Computed values

| Compound | Symmetry | System | Method | Remark | Result | experimental value |
|---|---|---|---|---|---|---|
| cubic CaTiF6 | Fm-3m | O_F defect, substituted fraction x = 1/24 | GGA-PBEsol | - | total spin magnetic moment of the cell 1 μ_B; maximum atom-resolved spin moment 0.510 μ_B | - |
| monoclinic Ge2Si5C(010) surface | Cm | thickness t = 7.3 Å | HSEsol | doubtful: it includes the strain energy of another functional's geometry | surface energy 1.10 J m⁻² | - |
| Ba2EuNbO6 | I4/m | neutral O vacancy (4-fold site), 30-atom cell | GGA-PBEsol | - | D(E) averaged from about 0.4 eV below to about 0.4 eV above E_F 0.816 states/eV per atom; spin polarization near the Fermi level 99.88 %; total spin magnetic moment of the cell 20 μ_B; maximum atom-resolved spin moment 6.443 μ_B | - |
| orthorhombic Fe4CoB2Si | Fmmm | - | HSE | - | D(E) averaged from about 0.4 eV below to about 0.4 eV above E_F 0.334 states/eV per atom; spin polarization near the Fermi level -47.98 %; maximum atom-resolved spin moment 2.718 μ_B | - |
| WPO5 | C2/c | As substituting for O (site 2 of 3), 1 in 20 | MS-B86bl | - | D(E) averaged from about 0.4 eV below to about 0.4 eV above E_F 0.361 states/eV per atom | - |
| MgZn3O4 | - | (100) film, about 11 Å thick | r²SCAN | - | ionisation energy 4.93 eV | - |
| rhombohedral MnNiF6 | R-3 | - | r²SCAN | - | E_form -2.54 eV atom⁻¹ | - |
| trigonal Sn2S3Te | P3m1 | Sb_Te defect, substituted fraction x = 1/4 | DFT-LDA | - | substitution energy 0.43 eV | - |
| hexagonal Sc3SnN2 | P63/mmc | O_N defect, substituted fraction x = 1/12 | HSEsol | - | D(E) averaged from about 0.4 eV below to about 0.4 eV above E_F 0.208 states/eV per atom | - |
| tetragonal MgTl2SiTe4(100) surface | I-42m | thickness t = 12.5 Å | DFT-LDA | - | electron affinity (EA) 4.86 eV | - |
| YOCl | R-3m | N substituting for O, 1 in 8 | DD-RSH-CAM | - | calculated energy of the lowest unoccupied state relative to the highest occupied state 4.482 eV; total spin magnetic moment of the cell 1 μ_B; maximum atom-resolved spin moment 0.579 μ_B | - |
| Ta3W | - | (110) slab, t ≈ 9 Å, outermost W atoms replaced with Re | GGA-PBEsol | - | D(E) averaged from about 0.2 eV below to about 0.2 eV above E_F 0.934 states/eV per atom | - |
| trigonal Ga3AlAs4 | P3m1 | Al_Ga[0] defect (site 3 of 6), periodic cell with 48 atoms | r²SCAN | - | mean outward NN displacement Δr around the defect -0.001 Å; largest host-atom relaxation distance 0.004 Å | - |
| RuSi4P4 | P1 | Al substituting for Si (site 2 of 4), 1 in 16 | DFT-LDA | - | calculated widest DOS gap near the Fermi level E_F 1.259 eV; calculated energy of the lowest unoccupied state relative to the highest occupied state 0.000 eV | undoped RuSi4P4 (P1): band gap = 1.9 eV (powder, diffuse reflectance) |
| hexagonal La3CSb | P63/mmc | Pb_Sb defect, substituted fraction x = 1/6 | HSE | - | D(E) averaged from about 0.4 eV below to about 0.4 eV above E_F 0.702 states/eV per atom | - |
| hexagonal CaVB4 | P6/mmm | Mn_V defect, substituted fraction x = 1/4 | mBEEF | doubtful: the average over energy may be far from the value at the Fermi level itself, and can even change the other way | D(E) averaged from about 0.4 eV below to about 0.4 eV above E_F 0.358 states/eV per atom | - |